Calculated properties

With GGA-PBEsol, we obtain for TiCrC(11-20) (space group R3m) (7.4 Å slab) a density of states within about 0.2 eV of the Fermi level of 0.827 states/eV per atom.
With LDA, we obtain for ZnSc2SnN4 (space group Pm) a formation energy of -1.25 eV/atom.
Calculations on Cr6IrRh (space group Pm-3) with r²SCAN yield a volume of 12.1 Å³/atom.
With MACE-MPA-0 (machine-learned potential), we obtain for W2Pd3Pt3 (space group C222) a transverse speed of sound in a polycrystal of 2.491 km/s and an elastic Debye temperature of 334.3 K.
Calculations on Au on the Cu site in CoCu2Al4 (space group C2/m) (on 1 of 10 sublattice sites) with r²SCAN yield a lattice constant a of 8.389 Å, a lattice constant b of 2.785 Å, a lattice constant c of 8.033 Å, a mean distance from the doped site to its 12 nearest neighbours of 2.735 Å and a change in volume per atom of 1.339 %.
With PET-OMat-S (machine-learned potential), we obtain for a neutral Au-on-Pd antisite (site 1 of 6) in Pd15AuIn4 (space group P4/mmm) (40-atom cell, chemical potentials of the pure elements) a formation energy of -0.12 eV.
Calculations on VTi3C3N(11-20) (space group R3m) (4.5 Å slab) with r²SCAN yield a density of states within about 0.2 eV of the Fermi level of 0.399 states/eV per atom.
Calculations on a neutral Se vacancy in Y4Se3S (space group Pm-3m) (32-atom cell) with r²SCAN yield a density of states within about 0.4 eV of the Fermi level of 0.512 states/eV per atom.
Calculations on a neutral Rh self-interstitial in KNiRhCl6 (space group P312) (27-atom cell, chemical potentials of the pure elements) with TM (remark: doubtful: it includes the strain energy of another functional's geometry) yield a formation energy of 3.25 eV.
Calculations on Zr3PAs (space group Cmcm) with r²SCAN yield a volume of 20.3 Å³/atom.
Calculations on a neutral Y vacancy (next to 2 As, 3 Bi and 1 Sb) in Y6As2SbBi3 (space group P-1) (36-atom cell, from the pure elements) with GGA-PBEsol yield a formation energy of 4.47 eV.
Calculations on Cs2Sr2PAs (space group P4mm) with HSE yield a formation energy of -0.85 eV/atom.
Calculations on Li12Cu3Se2Br13 (space group P1) (dopants close together) with r²SCAN yield a shortest distance between the two Se atoms of 2.514 Å.
With HSE03, we obtain for the (100) surface of BaSe2S (space group P-421m) (7.1 Å film) a calculated smallest direct gap of 2.103 eV.
With r²SCAN, we obtain for La on the Ba site (site 3 of 3) in Ba3Y4O9 (space group R3) (11.1% La substitution) a calculated widest gap near the Fermi level of 3.251 eV and a calculated gap between filled and empty levels of 0.481 eV. In experiments on undoped Ba3Y4O9 (R3), the band gap is 5.59 eV (powder, diffuse reflectance).
Calculations on TiSi2 (space group P3212) with SOGGA yield a density of states within about 0.4 eV of the Fermi level of 0.415 states/eV per atom.
Calculations on As on the Sb site (next to 3 Hf and 2 Mo) in HfMoSb4 (space group Cm) (on 1 of 32 sublattice sites) with HSE yield a substitution energy of -0.25 eV.
With r²SCAN, we obtain for a neutral Ti vacancy (next to 4 Ag and 8 Ti) in Ti4AuAg (space group P4/mmm) (24-atom cell) a mean outward shift of the defect site's first shell of neighbours of -0.044 Å and a largest shift of a host atom of 0.136 Å.
With HSE, we obtain for Cs3Rb2CuBi2 (space group R-3m) a density of 4.855 g/cm³, a mean distance to the nearest neighbour of 3.390 Å, a lattice constant a of 6.460 Å, a lattice constant c of 29.84 Å and a mean distance from Bi to its nearest neighbour of 2.600 Å.
With r²SCAN, we obtain for Pu2Zn3Pd (space group R-3m) (remark: not the ground state; doubtful: it includes the strain energy of another functional's geometry) a formation energy of -0.42 eV/atom.
With PBEsol+DMFT, we obtain for a neutral O vacancy (next to 2 V and 1 W) in W2TiVO8 (space group P2/m) (24-atom cell) (remark: not the ground state) a largest lasting moment of a d shell in the paramagnet of 2.780 μB and a largest instantaneous moment of a d shell of 2.974 μB.
Calculations on a neutral Cu-on-Ga antisite (5-fold site) in Y2Pd4CuGa3 (space group P-4m2) (40-atom simulation cell) with GGA-PBEsol yield a density of states within about 0.4 eV of the Fermi level of 0.504 states/eV per atom.
With r²SCAN, we obtain for a neutral B interstitial in CaIn6Ga (space group P4/mmm) (32-atom cell) a density of states within about 0.4 eV of the Fermi level of 0.419 states/eV per atom.
Calculations on Ga on the Ge site in Cu2ZnGeTe4 (space group I-4) (on 1 of 5 sublattice sites) with optB88-vdW yield a substitution energy of -0.67 eV.
Calculations on a neutral Li interstitial in BaMg2As2 (space group I4/mmm) (45-atom cell, from the pure elements) with OFR2 (remark: doubtful: it includes the strain energy of another functional's geometry) yield a formation energy of 1.10 eV.
Calculations on Sc6Co3AsP2 (space group C2) with r²SCAN+rVV10 yield a density of states within about 0.4 eV of the Fermi level of 0.657 states/eV per atom and an energy of mixing from Sc2CoAs and Sc2CoP in the Amm2 structure of 2.463 meV/atom.
Calculations on Cd on the Ni site in B20 NiSi (on 1 of 16 sublattice sites) with GGA-PBEsol yield a substitution energy of 4.12 eV.
Calculations on a neutral Ta interstitial in Cs2TaF2Br4 (space group C2/m) (36-atom cell, from the pure elements) with HSE (remark: doubtful: it includes the strain energy of another functional's geometry) yield a formation energy of 3.16 eV.
With r²SCAN, we obtain for KSrSb(10-10) (space group P63/mmc) (15.0 Å slab) a mean distance to the nearest neighbour of 3.327 Å, a distance between the film's outermost nuclei of 13.46 Å and a shortest distance between two atoms of 3.238 Å.
With HSE, we obtain for a neutral Sc-on-Sn antisite in MgSc2Sn2 (space group P4/mbm) (30-atom cell, chemical potentials of the pure elements) (remark: doubtful: it includes the strain energy of another functional's geometry) a formation energy of 2.50 eV.
Calculations on CsZnCd3PAs2 (space group Fmmm) with r²SCAN (remark: doubtful: the cell and its end members may not have kept one structure) yield an energy of mixing from CsZn4PAs2 and CsCd4PAs2 in the P4/mmm structure of 20.80 meV/atom.
Calculations on Zr2CoGe (space group P21/m) with r²SCAN+rVV10 yield a density of states within about 0.2 eV of the Fermi level of 0.907 states/eV per atom.